Calculated properties

Formula & Symmetry & Method & Result & observed \\
\hline
GaSe & P2_1/c & vdW-DF-cx & cell volume per atom 22.5 Å³/atom & GaSe (P63/mmc): volume = 24.13 Å³/atom (diffraction) \\
Ba3Sb2P4 & P4/mmm & r2SCAN & E_form -0.65 eV atom⁻¹ & - \\